Calculated properties

We ran DFT-PBE on ordered In0.5Ga0.5As in R-3m, No. 166 (remark: doubtful) and found that its Fermi velocity averaged over the Fermi surface is 7.461 10⁵ m/s. When CuPt-ordered Ga0.5Al0.5As (uniaxial strain ∥ [0001]: +2.4%) is calculated with TPSS, the computed min. direct gap is 0.890 eV. We ran optB88-vdW on 2H-WTe2 and found that its lowest optical-branch frequency at the BZ center (negative for an imaginary mode) is 21.98 cm⁻¹. In experiments on GaInO3 (P63/mmc), the volume is 11.42 Å³/atom (diffraction). We ran PET-MAD-S 1.6 (machine-learned potential) on GaInO3 (gallium indium oxide) in R-3, No. 148 and found that its atomic volume is 11 Å^3/atom. When ordered Ta0.5Nb0.5N in P-6m2, No. 187 (biaxial ε∥ = -2.4%, (0001) plane) is calculated with DFT-PBE, the atomic volume is 11 Å^3/atom. We ran DFT-r2SCAN on the Pt-Au-Bi-Sn compound PtAu3Bi2Sn2 in P3m1, No. 156 and found that its N(EF) is 0.415 states/eV per atom. Measurements on AgNiO2 (2H hexagonal, charge-ordered sqrt3 x sqrt3 cell, P6322) find an ordered moment of 1.522 μB (for Ni, 4 K, neutron powder diffraction). When 2H-AgNiO2 in P63/mmc, No. 194 is calculated with AM05, the N(EF) is 0.691 states/eV per atom, the spin polarization near EF is 51.51 % and the maximum spin magnetic moment on a single atom is 0.405 μ_B. We ran DFT (LDA) on HfWO4 (hafnium tungsten oxide) in P21/c, No. 14 (uniaxial strain ∥ [010]: -1%) and found that its computed bandgap is 0.0 eV. When Zr4GeSb7 in Pm (+0.8% biaxial strain in the (001) plane) is calculated with DFT-r2SCAN, the D(E) averaged from about 0.4 eV below to about 0.4 eV above EF is 0.278 states/eV per atom, the E_strain is 1.805 meV atom⁻¹ and the mean biaxial stress (tension positive) is 1.528 GPa. When ordered Ga0.5Al0.5Sb in Cm, No. 8 (uniaxial strain ∥ [001]: +1.6%) is calculated with DFT-PBE, the me* is 0.09 mₑ. Experimentally, WSSe (P3m1) has an optical gap of 1.84 eV (film, 1 layer, photoluminescence band centre). When WSSe in P-6m2, No. 187 is calculated with DFT-HSE06, the computed bandgap is 1.3 eV. When Ga2B2N3As in Pmm2, No. 25 (at 2 GPa) is calculated with rVV10, the atomic volume is 14 Å^3/atom. When TiAl3N4 (titanium aluminum nitride) in P-43m, No. 215 is calculated with WC (remark: doubtful), the spin polarization near EF is 10.90 %. When Pb2BiAsO6 in P4/mmm, No. 123 is calculated with DFT-PBEsol (remark: doubtful), the mean bond length between the As site and its 2 nearest neighbours is 1.918 angstrom. Experimentally, TiSe (P63/mmc) has a volume of 17.06 Å³/atom (diffraction). When TiSe (titanium selenide) in Pm-3m, No. 221 is calculated with DFT-PBE, the atomic volume is 17 Å^3/atom. We ran PBE+U on Ca2Ti4V2O13 (calcium titanium vanadium oxide) in C2/m, No. 12 and found that its maximum spin magnetic moment on a single atom is 1.870 μ_B. We ran DFT-PBE on CaZrSn2Si2 (calcium zirconium tin silicide) in Imm2, No. 44 (lattice parameters set to CaZrGe2Si2 values) and found that its computed bandgap is 0.0 eV. When L12 PdCu3 is calculated with DFT-PBE (remark: doubtful), the Fermi velocity averaged over the Fermi surface is 6.267 10⁵ m/s. When InB7N8 in Amm2, No. 38 is calculated with rev-vdW-DF2, the atomic volume is 10 Å^3/atom. We ran DFT-r2SCAN on KCuH2O2 in C2, No. 5 (remark: doubtful) and found that its hole effective mass mh* harmonically averaged over directions is 8.846 mₑ. We ran DFT-PBEsol on ScAlN2 in R-3m (+1% biaxial strain in the (10-10) plane, other dimensions held) and found that its mean nearest-neighbour distance is 2.116 angstrom, its shortest N–neighbor distance in the first coordination shell is 2.088 angstrom and its longest N bond length in the first coordination shell is 2.205 angstrom. We ran MACE-MPA-0 (machine-learned potential) on B2 NiAl (biaxial ε∥ = -1.5%, (001) plane) and found that its lowest optical-branch frequency at the BZ center (negative for an imaginary mode) is 278.1 cm⁻¹. We ran DFT-PBE on CdHgSe2 in P3m1 (-2.4% uniaxial strain along [1-100]) and found that its lowest optical-branch frequency at the BZ center (negative for an imaginary mode) is 26.35 cm⁻¹. When Au3In3N2As2 in P4mm, No. 99 is calculated with PET-MAD-S 1.6 (machine-learned potential) (remark: without LO-TO splitting), the highest optical phonon frequency at Γ is 538 cm⁻¹.